Formula & Symmetry & Theory & Remark & Result & expt. \\
\hline
HInO₂ & R3m, no. 160 & HSE06 hybrid DFT & - & theoretical minimum vertical band gap 3.929 eV & HInO2 (Pmn21): optical gap 3.7 eV (at an unstated temperature, by diffuse reflectance, on a powder) \\
Bi₃GaO & Pm-3m, no. 221 & r2SCAN meta-GGA & doubtful; without LO-TO splitting & top zone-centre optical mode 80 cm⁻¹ & - \\
MgAu2SiSSe3 & Cm & HSE06 hybrid DFT & - & theoretical minimum vertical band gap 1.465 eV & - \\
Mg₃La₂ & C2/m, no. 12 & HSE06 hybrid DFT & doubtful: the cells may differ in a second way, such as a distortion that only some of them made, so their differences needn't come from the stated change & average DOS within approximately ±0.4 eV of the Fermi level 0.747 states/eV per atom & - \\